Simulation summary

r2SCAN, of the electrons alone, at long wavelengths run on barium metasilicate in Cmc21, orthorhombic finished: refractive index = 1.687, birefringence = 0.014; vs experimental value: BaSiO3 (P212121): refractive index 1.67
r2SCAN+rVV10 run on TlFeO2 in I-42d finished: volume = 16.1 Å³/atom
HSE06 run on TeO2 in P62 finished: theoretical least direct gap = 4.44 eV, theoretical band gap with spin-orbit coupling = 3.67 eV, density = 4.87 g/cm³, energy above competing phases = 93 meV/atom; vs experimental value: TeO2 (alpha-TeO2 (paratellurite), P41212): smallest direct gap 3.79 eV (powder, diffuse reflectance spectroscopy); TeO2 (amorphous): optical gap 3.79 eV (bulk glass); TeO2 (paratellurite, P41212): density 6 g/cm³ (293 K)
r2SCAN run on ZrOSe in P4/nmm, tetragonal finished: theoretical Kane energy of the transition across the least direct gap = 0.00 eV, theoretical height of the onset of absorption above the band gap = 0.52 eV
HSE06 run on CsSeCN in P4mm finished: theoretical least direct gap = 4.20 eV
r2SCAN run on Li2HfN2 in P-3m1 finished: hole mass in the heaviest direction = 3.23 mₑ, holes' distance to the next band at their edge = 0.00 eV, electrons' least distance to the next band, among the states near their edge = 2.62 eV, holes' least distance to the next band, among the states near their edge = 0.00 eV
r2SCAN+rVV10 run on La6InGa in P4/mmm, tetragonal finished: volume = 30.7 Å³/atom
r2SCAN+rVV10 run on Pt5HgSe in P4/mmm finished: volume = 16.7 Å³/atom
r2SCAN run on NaPtH2 in P4/mmm, tetragonal finished: volume = 11.1 Å³/atom
G0W0 from r2SCAN run on LiTaMoO6 in P31c, trigonal, gap: G0W0, wavelength: 285, thickness: 500 finished: theoretical band gap by G0W0 to which the spectrum is moved = 3.68 eV, theoretical band gap by G0W0 = 3.68 eV
Boltzmann equation in PET-MAD, on a structure that the potential relaxed and DFT didn't run on fergusonite lutetium niobate in C2/c, monoclinic, temperature: 300 finished: mean lattice thermal conductivity at 300 K by the Boltzmann equation in a learned potential = 4.97 W/(m K), lattice thermal conductivity in its best direction at 300 K by the Boltzmann equation in a learned potential = 5.72 W/(m K), lattice thermal conductivity in its worst direction at 300 K by the Boltzmann equation in a learned potential = 3.97 W/(m K), ratio of the best direction's lattice thermal conductivity to the worst's at 300 K by the Boltzmann equation in a learned potential = 1.44, mean lattice thermal conductivity with one isotope of each element at 300 K by the Boltzmann equation in a learned potential = 4.97 W/(m K), mean width of the phonons, as a share of their frequency, at 300 K by the Boltzmann equation in a learned potential = 2.5 %
r2SCAN run on Hf2TaGe2 in P4/mbm, tetragonal finished: density = 12.74 g/cm³, cohesive energy = 6.41 eV/atom, states at Fermi level = 0.34 per eV per atom
r2SCAN+rVV10 run on BaCa2I6 in P-31m, trigonal finished: density = 4.03 g/cm³, energy above competing phases = 51 meV/atom, cohesive energy = 3.59 eV/atom
r2SCAN+rVV10 run on platinum dibismuthide in P31m, trigonal finished: volume = 26.0 Å³/atom; vs experimental value: PtBi2 (Pa-3): volume 25.09 Å³/atom (diffraction)
r2SCAN run on antiperovskite Fe3RhN finished: energy of formation = -0.14 eV/atom
HSE06 run on LiB2CN in Pmma finished: theoretical least direct gap = 2.79 eV
r2SCAN run on Rb4Au2O in I4/mmm, tetragonal finished: mean linear thermal expansion at 300 K in the full quasi-harmonic approximation by r2SCAN = 40.4 10⁻⁶/K, adiabatic warming under pressure at 300 K by r2SCAN = 26.5 K/GPa
perturbation theory (r2SCAN) run on CuAlI4 in I-4, tetragonal, temperature: 300, bands: hse06, carriers: holes, doping: 19 finished: electronic permittivity, as AMSET was given it = 4.3
r2SCAN run on SmH2Cl in R-3m, rhombohedral (remark: 4f moments left out) finished: net moment = 0.00 μB/atom
r2SCAN+rVV10 run on InTeI in P21/c, monoclinic finished: volume = 39.0 Å³/atom; vs experimental value: volume 38.96 Å³/atom (diffraction)
r2SCAN+rVV10 run on Rb2KSbCl6 in Fm-3m, cubic finished: density = 2.68 g/cm³, energy above competing phases = 69 meV/atom, cohesive energy = 3.11 eV/atom
r2SCAN+rVV10 run on potassium hexafluorobismuthate in Ia-3, cubic finished: volume = 16.4 Å³/atom; vs experimental value: volume 17.27 Å³/atom (diffraction)
HSE06 run on IrTe3 in P-31m, trigonal finished: theoretical band gap = 0.18 eV
r2SCAN run on RuSbAs in P21/c, monoclinic finished: density = 8.62 g/cm³, energy above competing phases = 20 meV/atom, cohesive energy = 4.25 eV/atom; vs experimental value: RuSbAs (loellingite, Pnnm): density 8.45 g/cm³ (298 K)
r2SCAN+rVV10 run on Cs6PtTe2 in P-62m finished: density = 4.99 g/cm³, energy above competing phases = 12 meV/atom, cohesive energy = 2.62 eV/atom
r2SCAN run on Li2PdPt in P-6m2 finished: phonon-limited resistivity at 300 K = 3.9 μΩ cm
r2SCAN run on KYO2 in R-3m, rhombohedral finished: electronic permittivity = 3.34, lowest optical vibration at Γ = 108 cm⁻¹, highest vibration at Γ, with the longitudinal shift = 543 cm⁻¹
r2SCAN run on LiNiZrN2 in P3m1, trigonal finished: volume = 10.2 Å³/atom
r2SCAN run on rubidium cyanate in Pnma, orthorhombic finished: energy of formation = -1.06 eV/atom
HSE06 run on cubic elpasolite Cs2KYF6 finished: theoretical least direct gap = 8.91 eV
r2SCAN+rVV10 run on Cs2CuScI6 in Fm-3m, cubic finished: density-of-states mass of the electrons = 1.21 mₑ, electron mass in the lightest direction = 0.63 mₑ, electron mass in the heaviest direction = 0.63 mₑ, electrons' distance to the next band at their edge = 0.13 eV, density-of-states mass of the holes = 6.92 mₑ, hole mass in the lightest direction = 0.97 mₑ
r2SCAN run on Ta2H7SiAs3O18 in P1, triclinic finished: electronic permittivity = 3.16, lowest optical vibration at Γ = 69 cm⁻¹, highest vibration at Γ, with the longitudinal shift = 3717 cm⁻¹